Crystal, Space group, System, Theory, Result, measured
rhombohedral Hf₂Zr₂C₃N, "R3̄m, rhombohedral", +1.2% (0001) biaxial strain, PET-OMat-S (machine-learned potential), volume 12.8 Å³ per atom, -
wurtzite GaN, -, +3% (112̄0) biaxial strain, PBEsol, volume 11.9 Å³ per atom, unstrained GaN (P63mc): volume 11.52 Å³/atom (diffraction)
hexagonal ReSSe, "P6₃mc, hexagonal", -, PBE+D3(BJ), energy of formation -0.25 eV per atom, -
orthorhombic MnFe₂Pt₂Ni₇, "Pmmm, orthorhombic", -, MACE-MPA-0 (machine-learned potential), energy of formation -0.17 eV per atom, -
MgCuO2, Amm2, -, PBEsol, density 4.642 g/cm³; mean distance to the nearest neighbour 1.977 Å; lattice constant a 4.045 Å; lattice constant b 3.697 Å; lattice constant c 5.734 Å; mean distance from the Cu site to its 4 nearest neighbours 1.976 Å, -
H2CdO2, P-3m1, -, rev-vdW-DF2, bulk modulus 48 GPa, "bulk modulus 37.6 GPa (powder, 300 K, X-ray diffraction in a diamond anvil cell)"
rhombohedral SnGeSi₃, "R3m, rhombohedral", -1% (0001) biaxial strain, MACE-MPA-0 (machine-learned potential), volume 23.5 Å³ per atom, -
defect chalcopyrite CdIn₂Se₄, -, -, PBE+D3(BJ), volume 28.6 Å³ per atom, -
monoclinic Rb₄P₃Br₃, "Cm, monoclinic", -, PBE, calculated band gap 1.98 eV, -
cubic perovskite CaTiO₃, -, -, MACE-MPA-0+D3(BJ) (machine-learned potential), energy of formation -3.32 eV per atom, CaTiO3 (Pnma): formation enthalpy -1660 kJ/mol (298 K)
monoclinic TaVO₅, "P2₁/m, monoclinic", -, r²SCAN, volume 12.9 Å³ per atom, TaVO5 (Pnma): volume 16.19 Å³/atom (diffraction)
hcp Mg, "P6₃/mmc, hexagonal", -, PBE, elastic constant C13 22.86 GPa; elastic constant C33 68.26 GPa; elastic constant C44 19.10 GPa; Poisson's ratio (Hill average) 0.284; longitudinal speed of sound in a polycrystal 5.907 km/s; transverse speed of sound in a polycrystal 3.246 km/s, "C13 21.8 GPa (hcp), C33 61.7 GPa (single crystal, 298 K, adiabatic, ultrasonic pulse), C44 16.4 GPa (single crystal, 298 K), Poisson's ratio 0.29 (isotropic), longitudinal speed of sound 5.74 km/s (ultrasonic), transverse speed of sound 3050 m/s (mean value)"